Computed values

compound	symmetry	case	measured	theory	remark	result
zincblende CdTe	-	-	volume = 34.01 Å³/atom (diffraction)	r2SCAN	-	mean atomic volume 35.0 Å³/atom
ZrGe3Si2N8	R-3m, No. 166	neutral N-site vacancy (next to 3 Ge and 1 Si), 28-atom supercell, elemental reference states	-	PET-OMat-S (machine-learned potential)	-	formation energy 2.18 eV
Sn3Si2C4Ge	P1, No. 1	-	-	HSE06	-	theoretical band gap 1.20 eV
SnSSe	Pm, No. 6	free-standing 2D crystal, 2-layer stack	-	PBE+D3(BJ)	-	cleaving energy 0.35 J/m²
Zn5SSe4	Cm, No. 8	neutral interstitial Zn, 30-atom supercell, elemental reference states	-	LDA	doubtful: it includes the strain energy of another functional's geometry	formation energy 2.10 eV
TaWSi4	Cmmm, No. 65	-	-	optB86b-vdW	-	density of electronic states g(E) within roughly 0.2 eV on either side of the Fermi level 0.239 states/eV per atom
Na2PtH4	I4/mmm, No. 139	-	-	r2SCAN	-	enthalpy of formation -0.45 eV per atom
InSe	R3m	sheet, 2 layers	InSe (layered, R3m): electron affinity = 4.45 eV (few layers)	PBE+D3(BJ)	-	electron affinity χ 4.55 eV